At the r2SCAN level, Mg2Hg2SSe3 (space group No. 156) shows a conduction-band effective mass of 0.09 m_0.
According to PBEsol, scandium bismuth selenide (ScBiSe3) (space group No. 11) has a conduction-band effective mass of 0.54 m_0.
When SrTiO3 (Pm-3m) is measured, the electron mass is 1.8 mₑ (roughly, a density-of-states mass, at light doping, below 9 K, from the electronic specific heat, on Nb-doped single crystals). According to OFR2, cubic strontium titanate (+4.5% [001]/[110] shear strain) has a conduction-band effective mass of 0.56 m_0.
At the rVV10 level, Si2H8N2 (space group No. 14) shows a conduction-band effective mass of 0.64 m_0.
At the r2SCAN+D3(BJ) level, C24H16S2 (space group No. 14) (under 1 GPa) shows a conduction-band effective mass of 1.94 m_0.
According to GLLB-SC, sodium silver aluminum fluoride (NaAg2AlF6) (space group No. 225) (under 1.5 GPa) has a conduction-band effective mass of 0.55 m_0.
At the PBEsol level, BeLi2SiTe4 (space group I-42m) shows a conduction-band effective mass of 0.28 m_0.
At the LAK level, InAl7P2As6 (space group No. 6) shows a conduction-band effective mass of 0.34 m_0.
According to r2SCAN+rVV10, Lu2Cu2SrPbS6 (space group No. 38) has a conduction-band effective mass of 0.64 m_0.
At the r2SCAN+D3(BJ) level, copper(I) dicyanamide (space group No. 63) ([001] axis strained uniaxially by +2%) shows a conduction-band effective mass of 0.36 m_0.
At the PBEsol level, copper antimony disulfide (space group No. 62) (under 3 GPa) shows a conduction-band effective mass of 0.35 m_0.
At the PBEsol level, γ-tellurium dioxide shows a conduction-band effective mass of 0.59 m_0.
At the MS1 level, KAuH3 (space group I4/mmm) (remark: doubtful) shows a conduction-band effective mass of 0.29 m_0.
At the r2SCAN level, Pb2Mg6Se4Te3S (space group No. 42) (-3% biaxial (001) strain at constant perpendicular cell length) shows a conduction-band effective mass of 0.40 m_0.
According to r2SCAN, Be2SSe (space group I-42d) (-3% biaxial strain in the (100) plane) (remark: doubtful) has a conduction-band effective mass of 0.35 m_0.
According to r2SCAN+D3(BJ), hydrogen bromide phase III (space group No. 36) (under biaxial strain of +1.2% in the (001) plane) has a conduction-band effective mass of 0.39 m_0.